Computed values

Formula	Space group	Case	Method	Result	observed
ordered WSe1.5Te0.5	No. 156	point defect Nb_{W} (next to 6 Se), 1 out of 8	rev-vdW-DF2	lattice constant a 3.385 Å; c lattice constant 13.20 Å; average bond length at the dopant site (6 nearest neighbors) 2.588 Å; volume change per atom 0.379 %	-
AlNbCSi	No. 160	-	DFT (PBEsol)	lattice constant a 3.029 Å; c lattice constant 19.77 Å	-
Ga3AsSb2	No. 156	point defect P_{Sb} (site 2 of 2), 1 out of 8	DFT (PBEsol)	lattice constant a 4.181 Å; c lattice constant 10.23 Å; average bond length at the dopant site (4 nearest neighbors) 2.408 Å; volume change per atom -3.021 %	-
Hf4ZrTiN6	No. 8	point defect Nb_{Hf} (site 1 of 4), 12.5% Nb-doped	r2SCAN meta-GGA	lattice constant a 16.40 Å; b 3.172 Å; c lattice constant 5.502 Å; average bond length at the dopant site (6 nearest neighbors) 2.269 Å; volume change per atom -0.579 %	-
PbCd5Se5Te	No. 8	-	DFT (PBEsol)	lattice constant a 14.94 Å; b 4.406 Å; c lattice constant 12.62 Å; crystal density 5.945 g/cc; average nearest-neighbor distance 2.667 Å; conventional-cell β 119.8 deg	-
MgCdSe2	P63mc	-	DFT (PBE)	lattice constant a 4.316 Å; c lattice constant 14.06 Å	-
CrOCl	-	sheet	DFT (PBEsol)	lattice constant a 3.160 Å; b 3.834 Å; average nearest-neighbor distance 2.079 Å; thickness between the outermost atoms 5.041 Å; Cl–neighbour distance averaged over the 2 closest atoms 2.306 Å	-
ordered Ta0.5Nb1.5CN	No. 6	point defect B_{C} (next to 4 Nb and 2 Ta), 25% B-doped	DFT (PBEsol)	lattice constant a 5.194 Å; b 2.987 Å; c lattice constant 5.721 Å; average bond length at the dopant site (6 nearest neighbors) 2.260 Å; volume change per atom 1.366 %	-
ordered Hf0.75Ti0.25N	No. 139	point defect P_{N} (next to 4 Hf and 2 Ti), 1 out of 16	DFT (PBE)	lattice constant a 4.530 Å; c lattice constant 9.097 Å; average bond length at the dopant site (6 nearest neighbors) 2.423 Å; volume change per atom 3.439 %	-
zinc-blende AlP	F-43m	-	DFT (PBEsol)	lattice constant a 5.476 Å; crystal density 2.344 g/cc; average nearest-neighbor distance 2.371 Å; minimum atomic pair distance r_min 2.371 Å	a = 5.451 Å (cubic), density = 2.4 g/cm³ (cubic, 300 K)
CuPt-ordered In0.5Al0.5P	No. 160	-	DFT (PBE)	lattice constant a 4.051 Å; c lattice constant 19.84 Å; crystal density 3.598 g/cc; average nearest-neighbor distance 2.427 Å; In–neighbour distance averaged over the 4 closest atoms 2.540 Å	-
C49 TiSi2	-	-	r2SCAN meta-GGA	lattice constant a 3.529 Å; b 13.54 Å; c lattice constant 3.563 Å	TiSi2 (Cmcm): a = 3.55, b = 13.49, c = 3.55 Å (film, X-ray diffraction, on the paper's own axes)
CaGe2	P-3m1	Cd substituting for Ca, 1 in 9	DFT (PBE)	lattice constant a 4.025 Å; c lattice constant 5.067 Å; average bond length at the dopant site (6 nearest neighbors) 3.067 Å; volume change per atom -0.338 %	-
ordered Hf0.5Zr0.5O2	No. 4	-	DFT (PBE)	lattice constant a 5.176 Å; b 5.226 Å; c lattice constant 5.362 Å	-
ordered Sn0.75Si0.25C	No. 215	point defect P_{C}, 1 out of 16	DFT (PBEsol)	lattice constant a 4.912 Å; average bond length at the dopant site (4 nearest neighbors) 2.413 Å; volume change per atom 3.369 %	-
antifluorite Be2B	-	-	DFT (PBE)	lattice constant a 4.581 Å; crystal density 1.992 g/cc; average nearest-neighbor distance 1.984 Å; minimum atomic pair distance r_min 1.984 Å	a = 4.663 Å (anti-fluorite, 298 K), density = 1.89 g/cm³ (cubic)
LiBeIrCu	No. 216	point defect Ag_{Cu}, 1 out of 8	r2SCAN meta-GGA	lattice constant a 5.581 Å; average bond length at the dopant site (8 nearest neighbors) 2.459 Å; volume change per atom 1.651 %	-
Ti	-	(0001) film, with a thickness of about 12 Å	DFT (PBEsol)	lattice constant a 2.901 Å; average nearest-neighbor distance 2.742 Å; thickness between the outermost atoms 8.940 Å	-
Sn2Ge2SSe3	Pm	-	r2SCAN+rVV10	lattice constant a 9.073 Å; b 3.916 Å; c lattice constant 11.17 Å	-
AgAl6	No. 12	-	DFT (PBEsol)	lattice constant a 8.770 Å; b 4.055 Å; c lattice constant 6.506 Å; crystal density 3.904 g/cc; average nearest-neighbor distance 2.765 Å; conventional-cell β 97.42 deg	-
InAlSbBi	No. 160	-	DFT (PBE)	lattice constant a 4.613 Å; c lattice constant 22.55 Å; crystal density 5.664 g/cc; average nearest-neighbor distance 2.758 Å; minimum atomic pair distance r_min 2.691 Å	-
Sr2HfRuO6	No. 87	-	DFT (PBE)	lattice constant a 5.685 Å; c lattice constant 8.131 Å	-
delta3-MoN	-	point defect W_{Mo} (site 2 of 2), 4.17% W-doped	DFT (PBEsol)	lattice constant a 5.686 Å; c lattice constant 5.626 Å; average bond length at the dopant site (6 nearest neighbors) 2.150 Å; volume change per atom 0.001 %	-
W2PtAl5	No. 123	point defect Ge_{Al} (next to 8 Al and 4 W), 1 out of 20	DFT (PBEsol)	lattice constant a 3.837 Å; c lattice constant 8.191 Å; average bond length at the dopant site (12 nearest neighbors) 2.801 Å; volume change per atom 0.257 %	-